According to optB88-vdW, YZrSb2 (space group R-3m) has a lowest ω_opt(Γ) (< 0 if imaginary) of 118.1 cm⁻¹.
According to r²SCAN, Ga2AlPSb2 (space group P3m1) (-1% (10-10) biaxial strain) (remark: without LO-TO splitting) has a highest optical phonon frequency at Γ of 359 cm⁻¹.
At the EV93 level, Ba3ZnO4 (space group R-3c) shows an average electron effective mass of 0.97 m_e.
At the r²SCAN level, MgGaAlSeS2Te (space group P1) (-0.8% (001) biaxial strain) shows a static relative permittivity of 8.2.
At the PBEsol+D3(BJ) level, ZnTe (space group R-3m) shows a mean atomic volume of 25.0 Å^3/atom. In the lab, ZnTe (F-43m) shows a volume of 28.22 Å³/atom (diffraction).
According to GGA-PBEsol, AgZn2Ga (space group R3m) has a mean density of states in a window of roughly ±0.2 eV centred on EF of 0.275 states/eV per atom and an average electron speed at the Fermi level of 9.985 10⁵ m/s.
At the r²SCAN level, TiMoGeC3 (space group P3m1) (+0.8% biaxial strain in the (0001) plane) shows a lowest ω_opt(Γ) (< 0 if imaginary) of 65.09 cm⁻¹.
At the HSE level, CrNbC2 (space group Pmm2) shows an E_f of 0.29 eV atom⁻¹.
At the vdW-DF3-opt1 level, YHBrI (space group P6_3mc) (remark: without LO-TO splitting) shows a highest optical phonon frequency at Γ of 1042 cm⁻¹.
At the GGA-PBEsol level, Ga4PAs2Sb (space group I-4) (-1% uniaxial strain along [110]) shows a lowest ω_opt(Γ) (< 0 if imaginary) of 69.61 cm⁻¹.
At the DFT-LDA level, GeBi2Se4 (space group R3m) shows a C44 of 8.34 GPa and a Poisson's ratio from the Hill-averaged bulk and shear moduli of 0.325.
According to r²SCAN+rVV10, AuAlS2 (space group P2/c) has an E_f of -0.86 eV atom⁻¹.
At the DFT-LDA level, SiBiSe3 (space group P-31m) (remark: without LO-TO splitting) shows a highest optical phonon frequency at Γ of 542 cm⁻¹.
According to r²SCAN+D4, copper indium selenide (CuInSe2) (space group I-42m) has an orientationally averaged effective hole mass (harmonic average) of 2.332 m_e. When CuInSe2 (chalcopyrite, I-42d) is measured, the hole mass is 0.71 m_e (300 K).
According to r²SCAN+D3(BJ), InBr3 (space group C2/m) has an E_f of -1.23 eV atom⁻¹. Experiment gives it a formation enthalpy of -97.2 kcal/mol (298 K).
According to rVV10, BaSr2Tl3S3Cl3 (space group Cm) has a mean atomic volume of 31.7 Å^3/atom.
At the GGA-PBEsol level, Be2CuAlS4 (space group I-42m) (remark: doubtful) shows an orientationally averaged effective hole mass (harmonic average) of 0.686 m_e.
At the r²SCAN level, ZrSnTaSe4Te2 (space group Cm) shows a mean density of states in a window of roughly ±0.4 eV centred on EF of 0.281 states/eV per atom, a G_Hill of 10.83 GPa, a Young's modulus (Voigt–Reuss–Hill average) of 27.12 GPa, a frequency of the highest optical mode at Γ in the computed cell of 240.6 cm⁻¹, a Poisson's ratio from the Hill-averaged bulk and shear moduli of 0.252 and a polycrystalline longitudinal sound velocity of 2.321 km s⁻¹.
At the PBEsol+DMFT level, NbMnRuIr (space group F-43m) shows a maximum dynamically screened moment of a d shell in the paramagnetic state of 3.902 μ_B and a largest instantaneous d-shell magnetic moment of 4.010 μ_B.
According to PET-MAD-S 1.6 (machine-learned potential), Ir5GaAl4 (space group P4/mmm) has a G_Hill of 108.5 GPa, a Young's modulus (Voigt–Reuss–Hill average) of 276.3 GPa, a C11 of 322.8 GPa, a C12 of 144.8 GPa, a C13 of 144.6 GPa and a C33 of 318.5 GPa.
At the GGA-PBEsol level, BaSrZnGe (space group Amm2) shows a bulk modulus K of 29 GPa.
At the r²SCAN level, delafossite silver indium oxide (space group R-3m) (-1.6% (11-20) biaxial strain) shows a calculated band gap of 0.75 eV. Experimentally, unstrained AgInO2 (R-3m) has a band gap of 2.0 eV.
According to N12, AuRhO2 (space group P6_3/mmc) has an average electron effective mass of 0.55 m_e.
At the PET-OMat-S (machine-learned potential) level, HfTiCSb (space group P6_3mc) shows a mean atomic volume of 16.3 Å^3/atom.